Calculated properties

- fluorite-type CoSi2 (Fm-3m), (111) surface, 15.3 Å film: optB88-vdW (remark: doubtful: it includes the strain energy of another functional's geometry) surface energy 1.6 J/m2
- monoclinic Pb3BaS4O12 (Pm): DFT-PBEsol volume 15 Å³/atom
- monoclinic SnSi4C5 (Cm), neutral Si interstitial, 30-atom cell, from the pure elements: DFT-PBE (remark: doubtful: it includes the strain energy of another functional's geometry) defect formation energy 9.2 eV
- orthorhombic MoW (Imma): DFT-PBEsol lattice constant a 3.140 Å, lattice constant b 4.445 Å, lattice constant c 8.892 Å, density 14.98 g/cm³, mean distance to the nearest neighbour 2.720 Å, shortest distance between two atoms 2.720 Å
- KYF2I2 (R3m), Te substituting for I (6-fold site), 1 in 8: PBE+D3(BJ) lattice constant a 4.119 Å, lattice constant c 33.24 Å, mean distance from the doped site to its 6 nearest neighbours 3.207 Å, change in volume per atom -0.078 %
- GaS, sheet: DFT-PBE ionization energy 6.1 eV
- monoclinic NbLiO3 (C2/m): DFT (r2SCAN) energy of formation -2.8 eV/atom; vs observed: NbLiO3 (rhombohedral, R3c): formation enthalpy -1342 kJ/mol (powder, 298 K, oxide melt solution calorimetry with thermochemical cycle)
- MgSiO3 (C2/m), (100) surface, 18.5 Å film: PBE+D3(BJ) electron affinity 3.1 eV
- strontiofluorite (SrF2), (111) face, 6.8 Å film: DFT-PBEsol electron affinity 1.4 eV
- (10-10)-oriented trigonal Mo2Nb surface (P-3m1), 10.5 Å film: DFT-PBEsol (remark: doubtful: the cells may differ in a second way, such as a distortion that only some of them made, so their differences needn't come from the stated change) work function 4.3 eV
- CoRu3 (Pm-3m): AM05 (remark: doubtful: it includes the strain energy of another functional's geometry) energy of mixing from Co and Ru in the Fm-3m structure 40.63 meV/atom
- trigonal AlInCu2O4 (P-3m1): MACE-MPA-0+D3(BJ) (machine-learned potential) lowest optical phonon at the zone centre (negative if imaginary) 44.01 cm⁻¹